Computed values

compound & symmetry & system & functional & remark & highest zone-center phonon [cm-1] & lab value \\
\hline
CaTeO4 & P2/c & - & r2SCAN+D3(BJ)-ATM & without LO-TO splitting & 812 & - \\
PbCl$_{4}$ & C2/c, monoclinic & under 3 GPa & rVV10 & without LO-TO splitting & 319 & - \\
LaNi$_{2}$As$_{2}$ & I4/mmm, tetragonal & (001)-plane biaxial strain: +0.75% & hybrid DFT (HSE06) & without LO-TO splitting & 231 & - \\
RbAgInF6 & C2 & - & DFT (r2SCAN) & without LO-TO splitting & 492 & - \\
Sr3CaH8 & I4/mmm & - & DFT (r2SCAN) & without LO-TO splitting & 1058 & - \\
Ca$_{6}$SnO$_{8}$ & Fm$\bar{3}$m, cubic & - & PET-OMAD-S (machine-learned potential) & without LO-TO splitting & 514 & - \\
PtNiAl2 & Fm-3m & - & SevenNet-0 (machine-learned potential) & without LO-TO splitting & 206 & - \\
SiC & Imm2 & - & MEAM (force field) & without LO-TO splitting & 1181 & SiC (3C (zinc blende), F-43m): highest zone-centre phonon 797.5 cm⁻¹ (292 K, FTIR reflectance) \\
CoNiGeSi$_{3}$ & R3m, rhombohedral & uniaxial strain ε = +0.8% along [0001] & DFT (r2SCAN) & without LO-TO splitting & 376 & - \\
Ca$_{2}$IrNi & R3m, rhombohedral & in the Sr$_{2}$IrNi lattice & rVV10 & without LO-TO splitting & 242 & - \\
BS & Fmm2, orthorhombic & - & HSE06+D3 & without LO-TO splitting & 1032 & BS (rhombohedral layered r-BS, R-3m): highest zone-centre phonon 1041 cm⁻¹ (powder, Raman scattering) \\
InSbS3 & Cmc21 & - & PET-OMat-S+D3(BJ) (machine-learned potential) & without LO-TO splitting & 316 & - \\
Hf$_{2}$Ti$_{2}$P & P$\bar{3}$m1, trigonal & - & DFT (PBEsol) & without LO-TO splitting & 392 & - \\
Pd$_{7}$In & I4/mmm, tetragonal & - & DFT (r2SCAN) & without LO-TO splitting & 208 & - \\
BaCuAs & P$\bar{6}$m2, hexagonal & - & DFT (LDA) & without LO-TO splitting & 198 & - \\
AgAlS$_{2}$ & R$\bar{3}$m, rhombohedral & - & DFT (r2SCAN) & without LO-TO splitting & 463 & - \\